First-principles data

Ba2GaTaO6 (Fm-3m) was studied in r2SCAN meta-GGA, where its volume equals 13.1 Å³/atom.

Zn6SSe2Te3 (Pm) was studied in DFT-LDA, where its volume equals 24.3 Å³/atom.

AlB4N5 (I-4m2) ((001) in-plane biaxial strain of -2.25%) was studied in TPSS, where its volume equals 6.5 Å³/atom.

open-framework Si (Si24) (Cmcm) (-1.6% uniaxial strain along [010]) was studied in SevenNet-l3i5 (machine-learned potential), where its volume equals 21.8 Å³/atom. In experiments on unstrained Si (Fd-3m), the volume is 20.02 Å³/atom (300 K, diffraction).

Cu2ZnZrSe4 (I-42m) was studied in GGA-PBEsol, where its volume equals 22.5 Å³/atom.

Ruddlesden-Popper barium orthostannate was studied in GGA-PBEsol, where its volume equals 16.2 Å³/atom. In the lab, it shows a volume of 16.17 Å³/atom (diffraction).

Within HSE12s, Ag2HgGeS3Te (Cm) is found to have a volume of 25.3 Å³/atom.

Rh2CuAl3 (P4/mmm) was studied in GGA-PBEsol, where its volume equals 13.1 Å³/atom.

CaMg2N2 (P-3m1) (-2.25% uniaxial strain along [0001]) was studied in GGA-PBEsol, where its volume equals 12.8 Å³/atom.

C49 HfSi2 (Cmcm) (+1.5% biaxial strain in the (010) plane) was studied in SOGGA, where its volume equals 16.0 Å³/atom. When unstrained HfSi2 (Cmcm) is measured, the volume is 16.23 Å³/atom (diffraction).

β-tellurium trioxide was studied in PET-MAD-S 1.6+D3(BJ) (machine-learned potential), where its volume equals 11.4 Å³/atom. Measurements on TeO3 (R-3c) find a volume of 11.27 Å³/atom (diffraction).

Within PET-OMat-S (machine-learned potential), InAgAs2 (P2/m) is found to have a volume of 23.7 Å³/atom.

Ca2Ag2SeTeF2 (P4mm) was studied in PET-MAD-S 1.6 (machine-learned potential), where its volume equals 19.7 Å³/atom.

AgMgSbO4 (I-4) was studied in MACE-MPA-0 (machine-learned potential), where its volume equals 17.9 Å³/atom.

Within CHGNet 0.3.0 (machine-learned potential), Zn2Cd4SeTe5 (P3m1) is found to have a volume of 32.8 Å³/atom.

Within MS-PBEl, Fr2KInH2F4 (I4/mmm) is found to have a volume of 21.7 Å³/atom.

Within GGA-PBEsol, Ba2NaIn (Immm) is found to have a volume of 39.4 Å³/atom.

Within PET-OMat-S (machine-learned potential), Mn3InC (Pm-3m) is found to have a volume of 12.0 Å³/atom.

Within GGA-PBEsol, MgFeF6 (R-3) ((0001) in-plane biaxial strain of +2.4%) (remark: doubtful: two programs disagree under PBEsol) is found to have a volume of 13.2 Å³/atom.

Within HSE06 hybrid DFT, CsRbAg2S2 (P4mm) is found to have a volume of 27.4 Å³/atom.

Within GFN1-xTB (tight binding), GaAl2P3 (I-4m2) ((001) in-plane biaxial strain of -1%) is found to have a volume of 21.5 Å³/atom.

Within PET-OMat-S (machine-learned potential), SrPt3Al2 (P6/mmm) is found to have a volume of 18.6 Å³/atom. As measured, it has a volume of 18.02 Å³/atom (293 K, diffraction).

Within MACE-MPA-0 (machine-learned potential), Ge2Si (Imma) is found to have a volume of 22.3 Å³/atom.

Within GGA-PBEsol, CaAl2Te4 (P4/nbm) is found to have a volume of 30.3 Å³/atom.